Simulation summary

Al₈AsP₃Sb₄ (space group #119) by DFT (PBE) -> volume 25.7 Å³ per atom
wurtzite ZnTe (space group P63mc) by MACE-MPA-0 (machine-learned potential) -> volume 29.9 Å³ per atom [lab value: volume = 27.59 Å³/atom (diffraction)]
CoFe₂ (space group #69) by DFT (PBE) -> volume 11.5 Å³ per atom
B₃As₂Sb (space group #156) by DFT (PBEsol) -> volume 15.1 Å³ per atom